PET-OMat-S (machine-learned potential) run on InScCu2O2Te2 (space group P4mm), at 10 GPa (remark: without LO-TO splitting) finished: highest optical phonon frequency at Γ = 541 cm^-1
MACE-MPA-0 (machine-learned potential) run on KSeO2F (potassium fluoroselenite) (space group P21/m), [100] axis strained by +1.6%, remaining dimensions unchanged (remark: without LO-TO splitting) finished: highest optical phonon frequency at Γ = 841 cm^-1
PET-OMat-S (machine-learned potential) run on RbAu3Si (space group R3m), biaxially strained by +0.5% in the (11-20) plane (remark: without LO-TO splitting) finished: highest optical phonon frequency at Γ = 268 cm^-1
AM05 run on cubic indium(III) nitride, at 2.5 GPa (remark: without LO-TO splitting) finished: highest optical phonon frequency at Γ = 462 cm^-1; vs measured: InN (F-43m): highest zone-centre phonon 457 cm⁻¹ (film, Raman scattering)
GGA-PBEsol run on RuNiCuAl3 (space group P4mm) (remark: without LO-TO splitting) finished: highest optical phonon frequency at Γ = 365 cm^-1
r²SCAN run on MgZnHg4Se4Te2 (space group Cm), at 4 GPa (remark: without LO-TO splitting) finished: highest optical phonon frequency at Γ = 305 cm^-1
GGA-PBEsol run on CsRbIn2I6 (space group Cm) (remark: without LO-TO splitting) finished: highest optical phonon frequency at Γ = 198 cm^-1
CHGNet 0.3.0 (machine-learned potential) run on Co5Pd (space group P-3m1) (remark: without LO-TO splitting) finished: highest optical phonon frequency at Γ = 237 cm^-1